Simulation summary

According to GGA-PBE, PbCd2S2Se (P3m1) has a formation energy of -0.5 eV/atom.
According to SevenNet-l3i5 (machine-learned potential), ScPb2TaSe6 (Fm-3m) has a formation energy of -0.7 eV/atom.
According to r²SCAN, ZnSnO3 (R32) has a formation energy of -1.7 eV/atom.
At the PBEsol+D3 level, cubic NaMgF3 shows a formation energy of -3.4 eV/atom. In experiments on NaMgF3 (Pnma), the formation enthalpy is -1702 kJ/mol, or -3.527 eV/atom (powder, 298 K, precipitation calorimetry).
At the PET-MAD-S 1.6 (machine-learned potential) level, ScB3N4 (No. 25) (remark: doubtful: it includes the strain energy of another functional's geometry) shows a formation energy of -0.6 eV/atom.
According to GGA-PBEsol, HfZrSi2O8 (I-4) has a formation energy of -3.2 eV/atom.
According to r²SCAN, Ge2Bi2STe4 (Cm) has a formation energy of -0.1 eV/atom.
According to GGA-PBEsol, SnZn4SeTe4 (No. 8) has a formation energy of -0.3 eV/atom.
According to GGA-PBE, Cd2SSe (No. 166) has a formation energy of -0.5 eV/atom.
At the LDA level, BAl2N2As (I-4m2) shows a formation energy of -0.6 eV/atom.
At the GGA-PBEsol level, yttrium indium nitride (YInN2) (No. 123) shows a formation energy of -0.8 eV/atom.
At the AM05 level, strontium tin ruthenium oxide (Sr2SnRuO6) (No. 87) (remark: doubtful: it includes the strain energy of another functional's geometry) shows a formation energy of -1.9 eV/atom.
At the PET-OMAD-S (machine-learned potential) level, indium aluminum selenide (InAlSe3) (No. 148) shows a formation energy of -0.6 eV/atom.
According to PET-MAD-S 1.6+D3(BJ) (machine-learned potential), Ba2ZnAs2 (Ibam) has a formation energy of -1.2 eV/atom.
At the GGA-PBEsol level, intermetallic NbRuCuAl (No. 47) shows a formation energy of -0.2 eV/atom.
At the r²SCAN level, Al5PAsSb3 (No. 160) (remark: doubtful: it includes the strain energy of another functional's geometry) shows a formation energy of -0.4 eV/atom.
According to GGA-PBE, yttrium scandium silicide (YScSi) (No. 139) has a formation energy of -0.7 eV/atom.
At the PBE+D3(BJ) level, Al8Te2Se3S3 (No. 156) shows a formation energy of -0.6 eV/atom.
At the PET-OMat-S (machine-learned potential) level, magnesium mercury zinc sulfide (MgHgZn4S6) (No. 160) shows a formation energy of -0.8 eV/atom.
According to AM05, Ti3C2 MXene (P63/mmc) (remark: doubtful: it includes the strain energy of another functional's geometry) has a formation energy of -0.7 eV/atom.
According to r²SCAN, Pb2ZrTiO6 (I4mm) (remark: doubtful: it relaxed to a cell whose proportions differ from the given one's by over 8%) has a formation energy of -2.7 eV/atom.
At the LDA level, niobium tantalum carbide (NbTaC2) (No. 123) shows a formation energy of -0.7 eV/atom.
At the MACE-MPA-0 (machine-learned potential) level, Al5BN6 (No. 146) shows a formation energy of -1.3 eV/atom.
At the LDA level, intermetallic Ru2Al3 (No. 139) (remark: doubtful: it includes the strain energy of another functional's geometry) shows a formation energy of -0.7 eV/atom.